At the DFT-r2SCAN level, a neutral O vacancy in LiTaO2 in P63/mmc (O-rich) shows a defect formation energy of 6.00 eV.
According to an estimate of Ce³⁺'s light (PBEsol ΔSCF and a learned potential's force constants), Sr<sub>3</sub>Ga<sub>3</sub>Ge<sub>2</sub>SbO<sub>14</sub> in P321 has an estimated Stokes shift of Ce³⁺ of 0.52 eV and an estimated width of each of Ce³⁺'s two emission bands at 300 K of 300 meV.
At the DFT-r2SCAN level, Hf<sub>4</sub>CN<sub>3</sub>(01-18) surface in R-3m shows a surface energy of 1.74 J/m2.
According to DFT-r2SCAN, the La-Co-In compound La<sub>6</sub>CoIn<sub>2</sub> in C2/m has an energy of formation of -0.36 eV/atom.
According to r2SCAN+rVV10, CuGeSiP<sub>3</sub> in Cm has a density of 3.88 g/cm³, an energy above competing phases of 6 meV/atom, a cohesive energy of 4.14 eV/atom and a states at Fermi level of 0.04 per eV per atom.
According to DFT-r2SCAN, the nickel germanide Ni<sub>5</sub>Ge<sub>2</sub> in P6<sub>3</sub>cm has a mean energy of a set of vacancies of 0.78 eV.
According to DFT-r2SCAN, the Nb-Rh compound Nb<sub>7</sub>Rh in R-3m has a bulk modulus of 190 GPa.
At the DFT-r2SCAN level, Ca<sub>16</sub>IrSi<sub>7</sub>O<sub>32</sub> in Cm shows a volume of 13.9 Å³/atom.
According to DFT-r2SCAN, the manganese germanide Mn<sub>5</sub>Ge in Cmmm has an energy of the cheapest swap of two unlike atoms of 0.80 eV.
According to r2SCAN+rVV10, the scandium indium sulfide ScIn<sub>3</sub>S<sub>6</sub> in I4<sub>1</sub>/amd has a density of 4.13 g/cm³, an energy above competing phases of 26 meV/atom and a cohesive energy of 4.15 eV/atom.
At the DFT-r2SCAN level, the (1 1 0) facet of Fe-Co-Al compound FeCo<sub>4</sub>Al<sub>3</sub> in P4/mmm shows a surface energy of 2.35 J/m2.
According to DFT-r2SCAN, the Mn-Co compound MnCo in P4/nmm has a net moment of 0.00 μB/atom.
At the DFT-r2SCAN level, the neodymium manganese oxide NdMnO<sub>4</sub> in I4<sub>1</sub>/amd shows a density of 5.11 g/cm³ and an energy above competing phases of -33 meV/atom.
Experimentally, Ca2Sn (Pnma) has a band gap of 0.9 eV (298 K). At the DFT-HSE06 level, Ca2Sn in Pnma shows a computed band gap of 0.39 eV.
According to r2SCANh, NiW23N48 in P1 has a volume of 20.5 Å³/atom.
At the DFT-r2SCAN level, the La-Pt-Cu compound La<sub>4</sub>PtCu<sub>3</sub> in Pmm2 shows a mean energy of a set of vacancies of 1.24 eV.
At the r2SCAN, with faces that a learned potential relaxed and DFT didn't level, the bismuth manganese vanadium oxide BiMnVO<sub>5</sub> in P-1 shows a formation energy of a 5 nm particle, from slabs that a learned potential relaxed and DFT didn't of -2.029 eV per atom.
At the DFT-HSE06 level, GeAs<sub>4</sub>Te<sub>7</sub> in P-3m1 shows a computed least direct gap of 0.61 eV and a computed band gap with spin-orbit coupling of 0.27 eV.
At the r2SCAN+rVV10 level, the gadolinium niobium oxide GdNb<sub>2</sub>O<sub>6</sub> in P-1 shows a shear modulus of 56 GPa and a Young's modulus of 147 GPa.
According to r2SCAN+rVV10, interstitial silver in indium gallium antimonide InGa<sub>7</sub>Sb<sub>8</sub> in F-43m has a binding energy of one added Ag atom of -1.72 eV, a volume that one added Ag atom takes up of 26.2 Å³ and a change of the cell's net moment with one Ag atom added of 0.00 μB.
According to DFT-r2SCAN, the (1 0 2) facet of palladium aluminum antimonide Pd<sub>4</sub>AlSb in Pnma has a surface energy of 1.27 J/m2.
According to r2SCAN+rVV10, CuSbSe in C2/m has a net moment of 0.00 μB/atom.
According to DFT-HSE06, CdAlAsSe in Pca21 has a computed least direct gap of 2.06 eV.
At the r2SCAN+rVV10 level, Mg<sub>2</sub>ZnSe<sub>2</sub>S in Cmc2<sub>1</sub> shows a flatness of the equilibrium shape of 1.038, a share of the equilibrium shape on its main form of face of 23 %, a mean surface energy of the equilibrium shape of 0.66 J/m² and a formation energy of a 5 nm particle of -1.161 eV per atom.